First-principles data

Q: What does PBEsol give for a Se_{Cl} center in lithium oxychloride [Pm-3m] (on 1 of 8 sublattice sites)?
A: The cell parameter a is 3.854 Å, the avg. dopant–NN distance (12 neighbors) is 2.698 Å and the volumetric strain based on volume per atom is 0.973 %.

Task: estimate the PBEsol result for SnGe₂N₄ [P2₁/m].
Answer: electron band mass 0.19 m_0

Q: What does HSE06@PBE give for a 2D form of calcium chloride [R-3m] (3-layer)?
A: The ionization potential (IP) is 8.9 eV.

Q: What does PBE give for LiBaBi(11-20) [P-6m2] (slab thickness = 12.1 Å) (remark: doubtful: the gap is so narrow that the bands may be crossed or inverted)?
A: The calculated E_gap is 0.1 eV.

Task: estimate the PBE+D3 result for Cd₅S₂Se₂Te [I-4m2].
Answer: calculated largest gap near EF 0.400 eV and calculated electronic gap between occupied and empty levels 0.400 eV

Task: estimate the PBE result for an Al_{C}× center in Nb₂AlC MAX phase (-0.75% biaxial strain in the (0001) plane of the ordered structure, 32-atom supercell).
Answer: mean radial displacement of the defect's first coordination shell (positive outward) 0.184 Å and greatest distance moved by any host atom 0.190 Å

Task: estimate the PBEsol result for zirconium dodecaboride(001) [Fm-3m] (slab thickness = 11.1 Å).
Answer: specific surface energy 4.0 J/m^2

Q: What does PBEsol give for an Y_{Sr} center in SrAl₄ [I4/mmm] (on 1 of 5 sublattice sites)?
A: The density of states N(E) averaged over approximately EF ± 0.4 eV is 0.346 states/eV per atom.

Task: estimate the PBE0@PBE result for SiGeC14 [Imm2].
Answer: calculated E_gap 3.2 eV

Q: What does PBEsol give for a V_{C}× center (next to 6 Ti) in TiNbAlC [P-3m1] (32-atom simulation cell)?
A: The density of states N(E) averaged over approximately EF ± 0.4 eV is 0.443 states/eV per atom.

Task: estimate the LDA result for In4Al2B2Sb3As5 [Amm2].
Answer: average volume per atom 24 Å^3/atom

Task: estimate the LDA result for a Mg_{In} center (site 2 of 2) in In₂GaP₃ [P3m1] (on 1 of 8 sublattice sites) (remark: doubtful: it includes the strain energy of another functional's geometry).
Answer: energy of substitution 0.1 eV

Q: What does r²SCAN give for lithium thiogallate [P3m1]?
A: The calculated largest gap near EF is 1.053 eV and the calculated electronic gap between occupied and empty levels is 1.053 eV.
When LiGaS2 (Pna21) is measured, the band gap is 3.93 eV (300 K, optical absorption).

Task: estimate the MACE-MPA-0 (machine-learned potential) result for an In_{Ga}× center (site 1 of 2) in Ga₂AlInO₆ [R3] (40-atom supercell, referenced to the pure elements).
Answer: E_form 1.3 eV

Task: estimate the vdW-DF-C09 result for a 2D form of bismuth telluride [R-3m] (number of layers: 1).
Answer: ionization potential (IP) 5.4 eV
Experimentally, Bi2Te3 (R-3m) has an ionisation energy of 5.3 eV (photoemission threshold).

Task: estimate the HSE06@PBE result for ordered Rb₀.₅K₀.₅Cl(110) [P4/mmm] (slab thickness = 19.7 Å).
Answer: ionization potential (IP) 7.1 eV

Q: What does PBE+D3(BJ) give for Ga₅AlP₆ [Cm] (remark: doubtful: it includes the strain energy of another functional's geometry)?
A: The ΔEf is -0.4 eV atom⁻¹.

Task: estimate the PBEsol result for tantalum carbide(10-10) [P6₃mc] (slab thickness = 5.9 Å).
Answer: average nearest-neighbour interatomic distance 2.021 Å, separation of the film's two opposite outermost atomic planes 4.798 Å and minimum interatomic distance 1.941 Å

Task: estimate the PBE+D3 result for a Sb_{P} center in a sheet of phosphorus (12.5% Sb-doped, at an in-plane biaxial strain of +0.8%) (remark: doubtful).
Answer: ionization potential (IP) 4.7 eV

Q: What does PBEsol give for Mo₃CP₂ [R32]?
A: The cell parameter a is 5.402 Å and the length of lattice vector c is 9.139 Å.

Q: What does PBE+D3(BJ) give for an Al_{Sn} center in CdZnSnGeO₆ [R3] (on 1 of 4 sublattice sites) (remark: doubtful)?
A: The net spin magnetisation per cell is 0.000 Bohr magnetons and the maximum spin magnetic moment on a single atom is 0.000 Bohr magnetons.

Q: What does MACE-MPA-0+D3(BJ) (machine-learned potential) give for a neutral O interstitial in Ba2ZrTiO6 [Pmm2] (40-atom cell, from the pure elements)?
A: The E_form is 1.2 eV.

Task: estimate the PBEsol+D3(BJ) result for InSbTe₃ [R3m] (remark: doubtful).
Answer: density of states N(E) averaged over approximately EF ± 0.2 eV 0.186 states/eV per atom

Q: What does HSE06 give for RuAsP(100) [Pmn2₁] (slab thickness = 4.4 Å) (remark: doubtful: the step to a band edge, which was taken from another method's bands, may not hold here)?
A: The calculated E_gap is 0.0 eV.
As measured, bulk RuAsP (phase not stated) has an optical gap of 0.8 eV (298 K, approximate, sintered powder, diffuse reflectance).

Q: What does r2SCAN+rVV10 give for a 2D form of GeBiSbTe₄ [R3m] (2-layer) (remark: doubtful)?
A: The ionization potential (IP) is 4.8 eV.

Q: What does PBEsol give for a Cl_{S} center (site 2 of 3) in ordered CdS₀.₇₅Te₀.₂₅ [P3m1] (on 1 of 12 sublattice sites)?
A: The cell parameter a is 4.272 Å, the length of lattice vector c is 13.92 Å, the avg. dopant–NN distance (4 neighbors) is 2.768 Å and the volumetric strain based on volume per atom is 2.010 %.

Q: What does PBE give for an Al_{C} center in SiC₂N₄ [Pn-3m] (on 1 of 8 sublattice sites)?
A: The energy of substitution is 2.5 eV.

Task: estimate the PBEsol result for ScAu2In [Fm-3m].
Answer: ΔEf -0.7 eV atom⁻¹

Task: estimate the r²SCAN result for ordered Zn₀.₇₅Cd₀.₂₅Te [Pm-3m].
Answer: average volume per atom 25 Å^3/atom

Q: What does HSE06@PBE give for a 2D form of ordered GeS₀.₅Se₀.₅ [Pmc2₁] (2-layer)?
A: The calculated E_gap is 1.7 eV.
Experimentally, bulk GeS0.5Se0.5 (alloy, Pnma) has a band gap of 1.28 eV (optical absorption).

Task: estimate the AM05 result for HfSnGe₃SiN₈ [Pm].
Answer: electron band mass 0.29 m_0

Task: estimate the r²SCAN result for a neutral W vacancy in 2H-WSe2 [P63/mmc] (24-atom cell) (remark: doubtful: the moment doesn't fit the electron count, so bands are partly filled on this k-mesh).
Answer: calculated electronic gap between occupied and empty levels 0.000 eV